Simulation summary

PBE+U gives CoIn2F8 (P2_1/c) a cell parameter a of 6.018 Å, a cell parameter along the b axis of 4.465 Å, a lattice constant c of 12.14 Å and a ∠(a, c) of the conventional cell of 109.4 deg.
LDA predicts that GaSb ([001] axis strained by -2.4%, remaining dimensions unchanged) (remark: without LO-TO splitting) has a maximum zone-center phonon frequency (no LO-TO splitting) of 235 cm^-1. Experimentally, unstrained GaSb (zinc blende, F-43m) has a highest zone-centre phonon of 225.6 cm⁻¹ (Raman scattering).